We ran r2SCAN+U on monoclinic Sr4Ti5Si4O22 in C2/m, #12 and found that its cell volume per atom is 12 Å³ per atom. As measured, Sr4Ti5Si4O22 (C2/m) has a volume of 12.09 Å³/atom (diffraction).

When orthorhombic Rb2Zn3GeP4 in C222, #21 is calculated with r2SCAN+rVV10, the cell volume per atom is 22 Å³ per atom.